We ran DFT-HSE06 on BaSO4 (space group Pnma) and found that its computed smallest valence-to-conduction band separation at the same k-point is 8.18 eV.
When YScN2 (space group Pna21) is calculated with DFT-HSE06, the computed smallest valence-to-conduction band separation at the same k-point is 1.90 eV and the computed Eg (with SOC) is 1.74 eV.
When ZnBe4Te5 (space group R3m) is calculated with DFT-HSE06, the computed smallest valence-to-conduction band separation at the same k-point is 3.11 eV and the computed Eg (with SOC) is 2.20 eV.
We ran HSEsol on Mg3Cu4CdP4 (space group Pm) and found that its computed smallest valence-to-conduction band separation at the same k-point is 1.01 eV, its computed Eg (with SOC) is 0.13 eV, its crystallographic density Dx is 5.26 g/cm³ and its signed distance to the hull of all other phases (positive above) is 24 meV per atom.
We ran DFT-HSE06 on wurtzite-derived manganese germanium nitride and found that its computed smallest valence-to-conduction band separation at the same k-point is 3.23 eV, its computed Eg (with SOC) is 2.81 eV, its crystallographic density Dx is 5.41 g/cm³ and its signed distance to the hull of all other phases (positive above) is -150 meV per atom. In the lab, it shows a band gap of 2.5 eV (powder, diffuse reflectance) and a density of 5.15 g/cm³ (MgGeN2 type, orthorhombic, hydrostatic displacement in CCl4).
When KBa5(BO3)3Te (space group I4/mcm) is calculated with DFT-HSE06, the computed smallest valence-to-conduction band separation at the same k-point is 2.26 eV, the computed Eg (with SOC) is 2.24 eV, the crystallographic density Dx is 4.83 g/cm³ and the signed distance to the hull of all other phases (positive above) is 15 meV per atom.
When Sr3Te2Br2 (space group R-3m) is calculated with DFT-HSE06, the computed smallest valence-to-conduction band separation at the same k-point is 3.78 eV.
When Mg2NiO3 (space group P4/mmm) is calculated with DFT-HSE06, the computed smallest valence-to-conduction band separation at the same k-point is 5.05 eV, the crystallographic density Dx is 4.68 g/cm³ and the signed distance to the hull of all other phases (positive above) is 4 meV per atom.